Computed values

AlBP<sub>2</sub> (P-6m2, no. 187) by GW (G₀W₀@PBE) -> calculated VBM–CBM gap 1.15 eV
Cd<sub>2</sub>SSe (R3m, no. 160), +1.5% biaxial strain parallel to (0001), zero out-of-plane strain by DFT (PBEsol) -> calculated VBM–CBM gap 0.57 eV
4H-SiC, -0.5% biaxial strain parallel to (10-10) by HSE06@PBE -> calculated VBM–CBM gap 3.17 eV [observed: unstrained SiC (4H, P63mc): band gap = 3.26 eV (300 K)]
TiZrSe2Te2, sheet by hybrid DFT (HSE06) -> calculated VBM–CBM gap 0.00 eV
Mg<sub>2</sub>GeSiN<sub>4</sub> (I-4, no. 82) by HSE06@PBE -> calculated VBM–CBM gap 4.81 eV
GeC (P3m1, no. 156), -3% biaxial strain parallel to (0001) by GLLB-SC -> calculated VBM–CBM gap 2.77 eV
Ta<sub>2</sub>O<sub>5</sub> (Pmm2, no. 25) by HSEsol -> calculated VBM–CBM gap 3.45 eV [observed: Ta2O5 (phase not stated): band gap = 4.2 eV (300 K)]
Pb2ZrTiO6 (R3m) by r²SCAN0 -> calculated VBM–CBM gap 5.22 eV
Mo6PtAl (Pm-3), -1.5% uniaxial strain along [110] by DFT (PBEsol) -> calculated VBM–CBM gap 0.00 eV
Fe<sub>4</sub>ScLa (F-43m, no. 216), +3% [001] uniaxial strain by DFT (PBE) -> calculated VBM–CBM gap 0.00 eV
RbI (Fm-3m, no. 225), in the unit cell of KI by DFT (PBE) -> calculated VBM–CBM gap 4.14 eV [observed: unstrained RbI (rocksalt, Fm-3m): band gap = 6.1 eV]
InAgCs<sub>2</sub>Cl<sub>6</sub> double perovskite, +1% [111] uniaxial strain by mBJ -> calculated VBM–CBM gap 2.28 eV